Benchmark for cubic LuH2

Resistivity at 300 K: calculated: DFT (r2SCAN) 14.02 μΩ cm; DFT-PBEsol 11.77 μΩ cm | experiment: 9.3 μΩ cm (cubic fluorite, 295 K, four-probe resistivity)
Lattice constant a: calculated: DFT-PBE 5.017 Å; B3LYP 5.057 Å; revPBE+D3 4.945 Å; DFT (LDA) 4.909 Å; DFT (r2SCAN) 4.993 Å; DFT-PBEsol 4.963 Å; optB86b-vdW 4.99 Å; RPBE 5.065 Å; hybrid DFT (HSE06) 5.026 Å; PBE0 5.025 Å; SCAN 4.969 Å; OFR2 4.963 Å; BEEF-vdW 5.038 Å; HSE06+D3 4.954 Å | experiment: 5.033 Å (fluorite type); 5.034 Å (fluorite, 298 K)
Debye temperature: calculated: DFT-PBEsol 382 K; optB88-vdW 381 K; rVV10 377 K; revPBE+D3 384 K; HSE06+D3 407 K; PBE0 398 K; r2SCANh 406 K; hybrid DFT (HSE06) 396 K; PET-OMAD-S (machine-learned potential) 482.9 K; SCAN 399 K; DFT-PBE 387.6 K; BLYP 375 K; DFT (LDA) 387 K; DFT (r2SCAN) 403 K | experiment: 361 K